## potassium tantalum selenide (K3TaSe5) (space group P6_3/m)
r2SCAN+rVV10 results
density: 4.65 g/cm³
energy above competing phases: 48 meV/atom
cohesive energy: 3.85 eV/atom
states at Fermi level: 0.53 per eV per atom

## PtBr4 (space group P21/c)
hybrid DFT (HSE06) results
theoretical band gap: 1.97 eV

## thallium iron chloride (Tl3FeCl5) (space group I4/mcm)
r2SCAN+U results
volume: 28.7 Å³ per atom
observed: volume 28.89 Å³/atom (diffraction)

## hafnium zirconium iodide (HfZrI6) (space group P31m)
hybrid DFT (HSE06) results
theoretical least direct gap: 0.88 eV

## sodium chromium chloride (Na5CrCl8) (space group Cmmm)
PBEsol+DMFT at 600 K, paramagnetic results
largest instantaneous local moment along one axis by DMFT: 3.22 μB
paramagnet's largest lasting local moment along one axis by DMFT: 3.1 μB

## Hg3(HF2)F (space group C2/m)
hybrid DFT (HSE06) results
theoretical band gap: 1.63 eV

## VCrNiGa intermetallic (space group F-43m)
DFT (r2SCAN) results
volume: 12.7 Å³ per atom

## Hf2CoAl3 (space group R-3m)
DFT (r2SCAN) results
net magnetic moment: 0.00 μB per atom

## Nb4Ni6Sn5 intermetallic (space group I-4)
DFT-PBE results
volume: 18.2 Å³ per atom

## rubidium gadolinium telluride (RbGdTe4) (space group P4/nbm)
DFT (r2SCAN) results
shear modulus: 17 GPa
Young's modulus: 42 GPa

## NaBiO2 (space group Cc)
rev-vdW-DF2 results
density: 7.05 g/cm³
energy above competing phases: 31 meV/atom

## sodium strontium osmium oxide (NaSr2OsO6) (space group P2_1/c)
DFT (r2SCAN) results
spin polarisation of a current along its best direction: 0.0 %
largest altermagnetic splitting: 0.00 eV
mean altermagnetic splitting: 0.000 eV
lead of the best altermagnetic order over the best other: -15.7 meV per magnetic atom

## mercury tin fluoride (Hg2SnF6) (space group C2/m)
DFT-PBE results
density: 5.68 g/cm³
energy above competing phases: -49 meV/atom
cohesive energy: 3.07 eV/atom

## KLiO (space group C2/c)
hybrid DFT (HSE06) results
formation energy: -1.40 eV per atom

## cesium copper zinc selenide (CsCuZn2Se3) (space group P4_2/mmc)
r2SCAN+rVV10 results
net magnetic moment: 0.00 μB per atom

## bismuthyl fluoride (BiOF) (space group Imm2)
DFT-PBE results
formation energy: -1.72 eV per atom

## Na2ZnH4 (space group Pmn21)
hybrid DFT (HSE06) results
theoretical least direct gap: 5.18 eV

## copper scandium titanium sulfide (CuScTi2S6) (space group R-3)
r2SCAN+rVV10 results
density: 3.57 g/cm³
energy above competing phases: 39 meV/atom
cohesive energy: 5.16 eV/atom

## europium magnesium hydride (Eu2MgH6) (space group P-3m1)
DFT (r2SCAN) results
formation energy: -0.55 eV per atom

## copper nickel oxide (Cu4NiO5) (space group C2/m)
DFT (r2SCAN) results
net magnetic moment: 0.00 μB per atom

## K2NiCl2F2 (space group I4/mmm)
DFT (r2SCAN) results
density: 3.05 g/cm³
energy above competing phases: 17 meV/atom
cohesive energy: 3.78 eV/atom

## IrBi2 (space group P21/c)
r2SCAN+rVV10 results
density: 13.68 g/cm³
energy above competing phases: -14 meV/atom
cohesive energy: 4.29 eV/atom
states at Fermi level: 0.07 per eV per atom

## FrAs4O6Cl (space group P6/mmm)
DFT (r2SCAN) results
electronic permittivity by r2SCAN: 3.49

## LiSrLa3MnO8 (space group Amm2)
spin-polarised G0W0 from r2SCAN (with PBEsol+U's spin-orbit coupling added) results
splitting of the conduction edge between the spins by G0W0 from r2SCAN with spin-orbit coupling: 0.00 eV
band gap by G0W0 from r2SCAN with spin-orbit coupling: 3.90 eV
margin from the conduction edge up to the lowest empty d level by G0W0 from r2SCAN with spin-orbit coupling: 0.00 eV